DFT results

Q: What does HSE12s+SOC give for the (11-20) surface of InGa3N2As2 [R3m] (3.6 Å film)?
A: The calculated smallest direct gap is 2.379 eV.

Q: What does HSE06 give for scheelite-type LiBiF4?
A: The calculated smallest direct gap is 6.541 eV.

Q: What does r²SCAN give for the Ga4AlAs3Sb2(11-20) surface [R3m] (6.2 Å film)?
A: The calculated smallest direct gap is 0.562 eV.

Q: What does HISS+SOC give for the YMoN3(001) surface [C2/c] (8.6 Å film)?
A: The calculated smallest direct gap is 2.773 eV.

Q: What does r²SCAN give for Cs2AgIrCl6 [Fm-3m]?
A: The calculated smallest direct gap is 1.045 eV.

Measurements on BiSeBr (Pnma) find a smallest direct gap of 1.54 eV (film, room-temperature photoluminescence peak).
Q: What does HSE12 give for a sheet of BiSeBr [P63mc] (4 layers)?
A: The calculated smallest direct gap is 1.558 eV.

Q: What does r²SCAN give for the (100) surface of Mg2AgAlS4 [I-42m] (8.5 Å film)?
A: The calculated smallest direct gap is 2.092 eV.

Task: estimate the HSE06 result for the (11-20) surface of CsCaSbCl6 [P312] (10.5 Å film).
Answer: calculated smallest direct gap 4.151 eV

Q: What does HSEsol give for the Mg4SeTe3(11-20) surface [R3m] (8.9 Å film)?
A: The calculated smallest direct gap is 3.276 eV.

As measured, bulk CdS (wurtzite, P63mc) has a band gap of 2.45 eV.
Q: What does N12-SX give for the CdS(110) surface [P4_2/mnm] (12.5 Å film)?
A: The calculated smallest direct gap is 0.584 eV.

Q: What does HSE03+SOC give for MgAl2Se4 [R-3m]?
A: The calculated smallest direct gap is 1.811 eV and the m_h* (harmonic average over directions) is 0.670 mₑ.

Task: estimate the PBEsol result for the In2GaAs3(110) surface [C222_1] (17.0 Å film).
Answer: calculated smallest direct gap 0.768 eV